Calculations on triclinic BiLaNa2S4 [P-1] (uniaxial [001] strain of -1%) with MACE-MPA-0 (machine-learned potential) yield a V/N of 25.2 Å^3/atom.

Calculations on ScAg5As [P4/mmm] (+2% biaxial strain in the (001) plane) with hybrid DFT (HSE06) yield a V/N of 19.9 Å^3/atom.

With r2SCAN+D3(BJ), we obtain for trigonal S2TaTe2W [P3m1] a V/N of 22.0 Å^3/atom.

Calculations on Na2SiMoN4 [I-4] with PET-OMAD-S+D3(BJ) (machine-learned potential) yield a V/N of 13.1 Å^3/atom.

Calculations on NaBaHgBi [F-43m] with DFT (PBEsol) yield a V/N of 32.3 Å^3/atom.

Calculations on monoclinic C6H8N2O2 [P21/c] (under an applied pressure of 4 GPa) with r2SCAN+D3(BJ) yield a V/N of 7.2 Å^3/atom. Measurements on C6H8N2O2 (P21/c) at ambient pressure find a volume of 9.31 Å³/atom (293 K, diffraction).

With MACE-MPA-0 (machine-learned potential), we obtain for tetragonal NiPd4Ru4 [I4/mmm] (uniaxial [001] strain of +3%) a V/N of 14.4 Å^3/atom.

Calculations on tetragonal Al8Cu [I4/mmm] with MACE-MPA-0 (machine-learned potential) yield a V/N of 15.9 Å^3/atom.

Calculations on TaW3Cu2 [Cmmm] (-1.5% uniaxial strain along [010]) with EAM (force field) (remark: doubtful: it relaxed to a cell whose proportions differ from the given one's by over 8%) yield a V/N of 15.3 Å^3/atom.

Calculations on Al3Y3AgCuCd [P-6] with PET-MAD-S 1.6 (machine-learned potential) yield a V/N of 21.1 Å^3/atom.

Calculations on rhombohedral CsPrS2 [R-3m] (under an applied pressure of 1 GPa) with BEEF-vdW yield a V/N of 31.5 Å^3/atom.

With DFT (r2SCAN), we obtain for YPd5Se [P4/mmm] a V/N of 17.3 Å^3/atom.

Calculations on rhombohedral Ga2STe [R3m] (uniaxial [1-100] strain of -1%) with r2SCAN+D3(BJ) yield a V/N of 25.7 Å^3/atom.

Calculations on orthorhombic AlGaSb2 [Pmm2] with DFT (r2SCAN) yield a V/N of 29.2 Å^3/atom.

Calculations on orthorhombic CaMgSe4Zn2 [Imm2] with DFT (r2SCAN) yield a V/N of 27.6 Å^3/atom.

Calculations on orthorhombic BeCs2Si [Cmcm] with DFT (PBEsol) yield a V/N of 33.5 Å^3/atom.

Calculations on orthorhombic Hg8SeTe7 [Pmm2] (+1.2% isotropic strain within the (001) plane) with PET-OMAD-S (machine-learned potential) yield a V/N of 34.0 Å^3/atom.

Calculations on monoclinic Ca2Ga3GeN4Sr2 [Pm] with hybrid DFT (HSE06) yield a V/N of 17.3 Å^3/atom.

Calculations on BaCu2O3 [Cmmm] (+0.5% biaxial strain in the (001) plane) with DFT (PBEsol) yield a V/N of 14.9 Å^3/atom.

With PET-OMAD-S (machine-learned potential), we obtain for hexagonal AuSnZr [P-6m2] a V/N of 20.1 Å^3/atom.

With TM, we obtain for rhombohedral AuN2Nb [R-3m] a V/N of 13.2 Å^3/atom.

With hybrid DFT (HSE06), we obtain for AgNi3Al4 [P4/mmm] a V/N of 12.8 Å^3/atom.

With DFT (PBEsol), we obtain for TaPt2 [Fd-3m] a V/N of 16.1 Å^3/atom. As measured, TaPt2 (Cmcm) has a volume of 15.90 Å³/atom (diffraction).

With DFT (PBEsol), we obtain for orthorhombic Cl3Cs2HfI3 [Fmm2] (remark: doubtful: two programs disagree under PBEsol) a V/N of 38.0 Å^3/atom.

Calculations on tetragonal BaLaMnO4 [I4mm] with DFT (PBEsol) yield a V/N of 13.9 Å^3/atom.

Calculations on tetragonal Al4CoFe3 [P4/mmm] (under an applied pressure of 8 GPa) with EAM (force field) yield a V/N of 12.6 Å^3/atom.

With BEEF-vdW, we obtain for Ba2LuBiO6 [Fm-3m] a V/N of 16.2 Å^3/atom.

With hybrid DFT (HSE06), we obtain for ZrGeW2Si2 [Amm2] a V/N of 15.5 Å^3/atom.

Calculations on orthorhombic Bi2CaSr2 [Cmc21] with DFT (r2SCAN) (remark: doubtful: it relaxed to a cell whose proportions differ from the given one's by over 8%) yield a V/N of 39.5 Å^3/atom.

With MACE-MPA-0 (machine-learned potential), we obtain for B20 RuGe [P213] a V/N of 14.6 Å^3/atom.

Calculations on HfPtGe [Pnma] (+1% biaxial strain in the (010) plane) with hybrid DFT (HSE06) yield a V/N of 17.0 Å^3/atom.

Calculations on Sc4Co2Cu [R-3m] with DFT (r2SCAN) yield a V/N of 17.3 Å^3/atom.